DFT results

Calculations on AuSn$_4$InSb$_4$ (space group P2) (-1.5% strain along [001], no Poisson relaxation) with PBEsol yield a calculated band gap of 0.0 eV.

With PBEsol, we obtain for Cd$_4$Hg$_2$SeTe$_5$ (space group Cm) (remark: doubtful: the gap is so narrow that the bands may be crossed or inverted) a calculated minimum vertical band gap of 0.034 eV.

Calculations on CaGaIn (space group P63/mmc) with SevenNet-l3i5 (machine-learned potential) yield an isotropic shear modulus μ (Hill approximation) of 11.57 GPa, an isotropic Young's modulus in the Voigt–Reuss–Hill (VRH) scheme of 31.57 GPa, an elastic constant C$_{11}$ of 67.93 GPa, an elastic constant C$_{12}$ of 43.40 GPa, an elastic constant C$_{13}$ of 33.62 GPa and an elastic constant C$_{33}$ of 34.28 GPa.

With r2SCAN, we obtain for Nb$_4$InAlC$_2$ (space group P-6m2) (lattice parameters set to V$_4$InAlC$_2$ values) a DOS within ~0.2 eV of E$_F$ of 0.333 states/eV per atom.

Calculations on C$_{20}$H$_8$N$_2$S$_4$ (space group P2$_1$) (under an applied pressure of 6 GPa) with rVV10 yield a reciprocal of the direction-averaged inverse hole effective mass of 1.279 mₑ.

Calculations on Ni$_2$S$_3$ (space group R-3m) (under an applied pressure of 4.5 GPa) with PBEsol+DMFT yield a largest screened d-shell local moment in the paramagnetic phase of 0.049 Bohr magnetons, a maximum short-time (τ = 0) d-shell moment of 1.105 Bohr magnetons and a mass enhancement factor of 1.177.

With r2SCAN+SOC, we obtain for PtPd$_2$Au (space group P4/mmm) an E$_f$ of -0.1 eV per atom.

Calculations on CdI2 (space group R-3m) with HSE06+D3(BJ) yield a calculated minimum vertical band gap of 3.402 eV. As measured, CdI2 (P63mc) has a smallest direct gap of 3.8 eV (at an unstated temperature, by optical reflectivity, on a single crystal).

Calculations on Ti$_4$CrC$_2$N$_3$ (space group I4mm) with r2SCAN (remark: not the ground state) yield a total magnetic moment per atom of 0.2 μ_B/atom.

Calculations on TiZn2Al5 (space group C2/m) (-1% biaxial strain in the (010) plane) with HSE06 yield a cell volume per atom of 16 A^3/atom.

With PBEsol, we obtain for RuIn$_3$ (space group P4$_2$/mnm) (ε_[100] = -2.4%, uniaxial) an E(ε) − E(0) of 4.953 meV atom⁻¹ and a uniaxial stress σ (positive in tension) of -2.929 GPa.

With r2SCAN+rVV10, we obtain for trigonal Nb2 S1 Se1 Te2 (space group P3m1, trigonal) a DOS within ~0.4 eV of E$_F$ of 0.728 states/eV per atom.

With r2SCAN, we obtain for Mg6Rh2Pt (space group P-3m1) a lattice parameter a of 4.506 angstrom, a length of lattice vector c of 8.493 angstrom, a crystallographic density D$_x$ of 6.079 g/cm3, an average nearest-neighbor distance ⟨d$_{NN}$⟩ of 2.656 angstrom, a minimum first-shell distance around Pt of 2.551 angstrom and a distance from Pt to its farthest first-shell neighbor of 2.718 angstrom.

With r2SCAN, we obtain for cubic Li3AuTe2 (space group I4132) (remark: doubtful) a reciprocal of the direction-averaged inverse hole effective mass of 0.930 mₑ.

Calculations on HfZrNbN2 (space group R3m) with r2SCAN yield a DOS within ~0.2 eV of E$_F$ of 0.351 states/eV per atom.

Calculations on Rb$_2$In$_2$As$_2$O (space group C2/m) with HSE06 yield a lattice parameter a of 13.06 angstrom, a lattice constant b of 4.299 angstrom, a length of lattice vector c of 8.149 angstrom, a crystallographic density D$_x$ of 4.794 g/cm3, an average nearest-neighbor distance ⟨d$_{NN}$⟩ of 2.546 angstrom and a β (conventional cell) of 121.0 °.